{"formula": "CaHfN2", "sg": "R-3m", "xc": "r²SCAN", "theoretical band gap [eV]": 0.91}
{"formula": "Sb2SeTe2", "sg": "C2/m", "case": "sheet, 2 layers", "xc": "LDA", "theoretical band gap [eV]": 0.17, "experiment": "bulk Sb2SeTe2 (alloy, R-3m): band gap = 0.38 eV (4.2 K, infrared transmission)"}
{"formula": "Ag₄Se₅Sn₂", "sg": "R-3m", "case": "(10-11) surface plane, 3.6 Å thin film", "xc": "r²SCAN+D3(BJ)-ATM", "theoretical band gap [eV]": 0.00}
{"formula": "CrF₈Mn₂Sr", "sg": "Cmmm", "xc": "LDA", "remark": "not the ground state", "theoretical band gap [eV]": 0.32}